Al2 Ga1 In1 O1 S5 (P1), (001)-plane biaxial strain: -3% by r²SCAN -> computed energy gap 2.01 eV
cubic double perovskite Sr₂CaWO₆, at 8 GPa by HSE06@PBE -> computed energy gap 4.75 eV [experiment: Sr2CaWO6 (double perovskite, P21/c) at ambient pressure: band gap 3.51 eV (powder, optical gap quoted from earlier work)]